| formula | space group | functional | result | measured |
|---|---|---|---|---|
| layered trirutile LiNbMoO$_6$ | - | an optimally tuned hybrid (PBE-based) | optimally tuned α$_{SR}$ 20.3 %; spread of the WF selected for tuning 1.16 Å² | - |
| Sn2IF3 | Pmmn | HSE06+D3 | volume per atom 22 A^3/atom | Sn2IF3 (Cmcm): volume = 22.97 Å³/atom (diffraction) |
| post-perovskite CaPtO$_3$ | - | DFT (PBE) | computed E$_g$^dir 1.31 eV | - |
| H2IBrO2 | P1 | r2SCAN+D4 | magnetic moment 0.0 μ_B/atom | - |